At the PET-MAD-S 1.6 (machine-learned potential) level, Ga2AlAsBi2 (P3m1) shows an elastic constant C44 of 25.97 GPa, a ν (Hill average) of 0.260, a longitudinal sound velocity vl (polycrystalline) of 3.671 km/s, a polycrystalline transverse sound velocity of 2.091 km/s and a Debye temperature ΘD from the average sound velocity of 225.1 K.

According to WC+SOC, IrKTe2 (P-3m1) has a computed smallest valence-to-conduction band gap at the same k-point of 0.830 eV.

At the HSE06 level, SnSrF6 (R-3) (remark: without LO-TO splitting) shows a highest Γ-point phonon frequency of 616 cm⁻¹.

According to r2SCAN, ordered Mg0.2Cd0.8Se (R3m) (+2.4% biaxial strain parallel to (0001), zero out-of-plane strain) (remark: without LO-TO splitting) has a highest Γ-point phonon frequency of 286 cm⁻¹.

According to r2SCAN+D4, RaP2O6 (P-31m) has a static dielectric constant of 9.9.

According to PBEsol, SrLiSb (P6_3/mmc) has a volume of 27.2 Å³ per atom. In the lab, SrLiSb (Pnma) shows a volume of 27.29 Å³/atom (diffraction).

According to SevenNet-l3i5 (machine-learned potential), La2Ni2GaAs (P-6m2) (remark: without LO-TO splitting) has a highest Γ-point phonon frequency of 200 cm⁻¹.

At the rigid-ion Morse (force field) level, titanium orthosilicate (I-4) (under biaxial strain of -1.5% in the (001) plane) shows a strain energy of 2.568 meV/atom and an average in-plane stress (tensile positive) of -1.376 GPa.

According to PET-MAD-S 1.6 (machine-learned potential), RaHfO3 (Pm-3m) has a volume of 15.3 Å³ per atom.

According to r2SCAN, ordered Hf0.5Zr1.5N (Amm2) (remark: without LO-TO splitting) has a highest Γ-point phonon frequency of 546 cm⁻¹.

At the optPBE-vdW level, AuCsH3 (I4/mmm) shows an elastic constant C33 of 24.40 GPa, an elastic constant C44 of 7.77 GPa, a ν (Hill average) of 0.260, a longitudinal sound velocity vl (polycrystalline) of 2.050 km/s, a polycrystalline transverse sound velocity of 1.167 km/s and a Debye temperature ΘD from the average sound velocity of 144.1 K.

At the LDA level, molybdenum phosphide (P-6m2) shows a volume of 13.9 Å³ per atom. In experiments on MoP (P-6m2), the volume is 14.35 Å³/atom (diffraction).